Li4ZnO3 (space group Pmn21) was studied in DFT-HSE06, where its theoretical minimum direct band gap equals 4.35 eV. As measured, KTa0.5Nb0.5O3 (alloy) has a band gap of 3.6 eV. ordered KTa0.5Nb0.5O3 (space group No. 6) was studied in DFT-HSE06, where its theoretical minimum direct band gap equals 3.58 eV and its theoretical E_gap with SO coupling equals 3.50 eV. Within DFT-r2SCAN, cesium hexafluorotantalate (space group No. 206) is found to have a theoretical minimum direct band gap of 7.23 eV. In the lab, AgBiP2S6 (P-1) shows a band gap of 1.7 eV (powder, 295 K, diffuse reflectance). AgBiP2S6 (space group No. 146) was studied in DFT-HSE06, where its theoretical minimum direct band gap equals 3.29 eV, its crystallographic density D_x equals 3.59 g/cm3 and its decomposition energy (negative if stable) equals -14 meV/atom. Within DFT-HSE06, CaBi2Br2 (calcium bismuth bromide) (space group No. 166) is found to have a theoretical minimum direct band gap of 0.97 eV. Within DFT-HSE06, Rb2NaAs (rubidium sodium arsenide) (space group No. 63) is found to have a theoretical minimum direct band gap of 0.68 eV, a crystallographic density D_x of 2.91 g/cm3 and a decomposition energy (negative if stable) of 18 meV/atom. Cs2SbAs2 (space group No. 12) was studied in r2SCAN+rVV10, where its theoretical minimum direct band gap equals 1.09 eV. Within DFT-HSE06, Ca2WO5 (calcium tungsten oxide) (space group No. 14) is found to have a theoretical minimum direct band gap of 4.91 eV and a crystallographic density D_x of 5.72 g/cm3. Fr2LiVO4 (francium lithium vanadium oxide) (space group No. 36) was studied in DFT-HSE06, where its theoretical minimum direct band gap equals 5.66 eV and its theoretical E_gap with SO coupling equals 5.53 eV. Within DFT-HSE06, K4HBr3 (space group No. 221) is found to have a theoretical minimum direct band gap of 4.78 eV. RbBeSb (rubidium beryllium antimonide) (space group No. 12) was studied in DFT-HSE06, where its theoretical minimum direct band gap equals 1.42 eV, its crystallographic density D_x equals 3.77 g/cm3 and its decomposition energy (negative if stable) equals 29 meV/atom. bismuth selenochloride (space group No. 62) was studied in DFT-HSE06, where its theoretical minimum direct band gap equals 2.18 eV. Within DFT-HSE06, Ca2InS2Br3 (space group No. 12) is found to have a theoretical minimum direct band gap of 2.78 eV. Experimentally, Hg2GeSe4 (I-4) has a band gap of 1.17 eV (powder, UV-vis diffuse reflectance). Hg2GeSe4 (space group No. 82) was studied in r2SCAN+rVV10, where its theoretical minimum direct band gap equals 0.77 eV. In the lab, HgS (F-43m) shows an optical gap of 0.54 eV (film, absorption edge from transmission and reflection). Within DFT-HSE06, metacinnabar (mercury sulfide) is found to have a theoretical minimum direct band gap of 0.39 eV. Within DFT-HSE06, PbBi2O4 (lead bismuth oxide) (space group No. 139) is found to have a theoretical minimum direct band gap of 0.86 eV. As measured, Bi2S3 (Pnma) has a smallest direct gap of 1.7 eV (electrodeposited film). Bi2S3 (space group R-3m) was studied in DFT-HSE06, where its theoretical minimum direct band gap equals 1.35 eV. RbGeCl2F (space group P21/m) was studied in DFT-HSE06, where its theoretical minimum direct band gap equals 5.29 eV. Within DFT-HSE06, Rb2Sn2O3 (space group R-3m) is found to have a theoretical minimum direct band gap of 1.74 eV. Within DFT-HSE06, Pb2(CO3)I2 (space group P21/c) is found to have a theoretical minimum direct band gap of 2.98 eV. Within DFT-HSE06, PbTeI6 (space group No. 148) is found to have a theoretical minimum direct band gap of 1.50 eV. SrMgC (space group Pnma) was studied in DFT-HSE06, where its theoretical minimum direct band gap equals 0.72 eV. Within DFT-HSE06, SrMgSn2O6 (strontium magnesium tin oxide) (space group No. 146) is found to have a theoretical minimum direct band gap of 4.41 eV and a crystallographic density D_x of 5.83 g/cm3. Within r2SCAN+rVV10, Cd2ZrF8·6H2O (space group C2/c) is found to have a theoretical minimum direct band gap of 5.33 eV.